Calculated properties

Task: estimate the GGA-PBEsol result for GaSrLi3Te4 (space group P-43m, No. 215).
Answer: formation enthalpy -0.70 eV per atom

Q: What does r2SCAN+rVV10 give for Ru4NbTaTi2 (space group P4/mmm, No. 123) (-1% uniaxial strain along [110]) (remark: doubtful)?
A: The average DOS within approximately ±0.2 eV of the Fermi level is 0.764 states/eV per atom.

Q: What does r²SCAN give for Si2C3 (space group R3m, No. 160) (at 3 GPa)?
A: The calculated band-gap energy is 0.00 eV.

Q: What does PET-OMat-S (machine-learned potential) give for Co2Al2WTi (space group C2221, No. 20)?
A: The formation enthalpy is -0.31 eV per atom.

Q: What does GGA-PBEsol give for Hf3SnO8 (space group P3m1, No. 156)?
A: The cell volume per atom is 29.5 Å3/atom.

Task: estimate the HSE06 result for SnSi2Ge3 (space group Imm2, No. 44) (-1% uniaxial strain along [010]).
Answer: calculated minimum direct energy gap 1.144 eV

Task: estimate the BLYP result for MoWP3As (space group Cm, No. 8).
Answer: calculated band-gap energy 0.00 eV

Task: estimate the LDA result for Cu3Ni2 (space group C2/m, No. 12) (-1.2% biaxial strain in the (001) plane).
Answer: calculated band-gap energy 0.00 eV

Q: What does GGA-PBEsol give for Al2Zn3O6 (space group R3m, No. 160)?
A: The reciprocal of the direction-averaged inverse hole effective mass is 1.268 m₀.

When Pd (Fm-3m) is measured, the volume is 14.71 Å³/atom (diffraction).
Q: What does WC give for Pd (space group Fd-3m)?
A: The cell volume per atom is 15.6 Å3/atom.

Task: estimate the PBEsol+U result for CaTiO2Se (space group Pmm2) (remark: doubtful).
Answer: reciprocal of the direction-averaged inverse hole effective mass 1.570 m₀

Q: What does PET-OMat-S (machine-learned potential) give for SrRuO3 (space group I4/mcm) (+1.5% biaxial strain in the (001) plane)?
A: The strain energy is 4.056 meV atom⁻¹ and the average in-plane stress (σxx + σyy)/2 (tensile > 0) is 3.377 GPa.

Task: estimate the RPBE result for AlGaIn2O6 (space group P-6m2, No. 187).
Answer: electron effective mass 0.24 m₀

Task: estimate the SevenNet-0+D3(BJ) (machine-learned potential) result for HfZrGe2O8 (space group I-4).
Answer: formation enthalpy -2.68 eV per atom

Q: What does vdW-DF2 give for NbSeTe (space group P-6m2, No. 187) (remark: without LO-TO splitting)?
A: The maximum zone-center phonon frequency (no LO-TO splitting) is 234 cm^-1.

Task: estimate the r²SCAN result for Au2AgLiBr8 (space group P-1, No. 2) (remark: doubtful: it includes the strain energy of another functional's geometry).
Answer: formation enthalpy -0.65 eV per atom

Q: What does r²SCAN give for Ag2Na2PF (space group P4mm) (at 10 GPa)?
A: The average DOS within approximately ±0.2 eV of the Fermi level is 0.228 states/eV per atom.

Task: estimate the PBE+D3(BJ) result for SnSrO2 (space group P4mm, No. 99) (remark: doubtful: the cell is unstable against strain in DFT).
Answer: c11 85.01 GPa, c12 104.5 GPa, c13 42.68 GPa, c33 32.63 GPa and c44 27.96 GPa

Q: What does GGA-PBE give for a sheet of SnS2?
A: The average two-dimensional elastic modulus E2D is 65.89 N/m.

As measured, MgTiO3 (R-3) has a band gap of 3.7 eV (298 K).
Q: What does GLLB-SC give for geikielite (magnesium metatitanate) (space group R-3, No. 148)?
A: The calculated band-gap energy is 5.90 eV.

Task: estimate the GGA-PBE result for Al2IrCo (space group Pmma, No. 51) (remark: doubtful: it includes the strain energy of another functional's geometry).
Answer: formation enthalpy -0.56 eV per atom

Task: estimate the LDA result for TiGeS3Se (space group P3m1).
Answer: average DOS within approximately ±0.2 eV of the Fermi level 0.144 states/eV per atom

Task: estimate the GGA-PBE result for MgCuZn4O6 (space group P3m1) (at 4 GPa) (remark: doubtful).
Answer: average DOS within approximately ±0.4 eV of the Fermi level 0.243 states/eV per atom, spin polarization near the Fermi level -28.79 % and maximum atom-resolved spin moment 0.277 μB

Q: What does PBE+U give for MnZnF5 (space group C2/c, No. 15)?
A: The calculated k-mesh bandgap (can be wider than the actual bandgap, values under 0.1 eV given as 0) is 1.95 eV.

Task: estimate the GGA-PBEsol result for SnNaS2 (space group Fd-3m, No. 227).
Answer: formation enthalpy -0.72 eV per atom

Task: estimate the LDA result for Y2CoZn4Pb4 (space group Pmm2) (+2% biaxial strain in the (010) plane, other dimensions held).
Answer: calculated band-gap energy 0.00 eV

Q: What does LAK give for Bi2Y (space group Cmce, No. 64)?
A: The calculated band-gap energy is 0.00 eV.

Q: What does GGA-PBEsol give for YAlN2 (space group Pm) (on the lattice of ScAlN2)?
A: The average nearest-neighbor distance ⟨dNN⟩ is 2.054 Å and the average of the 6 shortest interatomic distances from the Y site is 2.235 Å.

Q: What does LDA give for ScHS2 (space group Cmc21, No. 36)?
A: The electron effective mass is 0.65 m₀.

Q: What does GGA-PBE give for GaAlNBi (space group Pmm2, No. 25)?
A: The cell volume per atom is 20.1 Å3/atom.

Task: estimate the HSE06 result for In2Mn2N3Cl3 (space group P-6m2) (on the lattice of Y2Mn2N3Cl3).
Answer: maximum atom-resolved spin moment 4.063 μB

Task: estimate the r²SCAN result for a nanosheet of GeSnS2Se2.
Answer: wavenumber of the lowest-lying optical phonon at the Brillouin zone centre (negative if imaginary) 83.11 cm^-1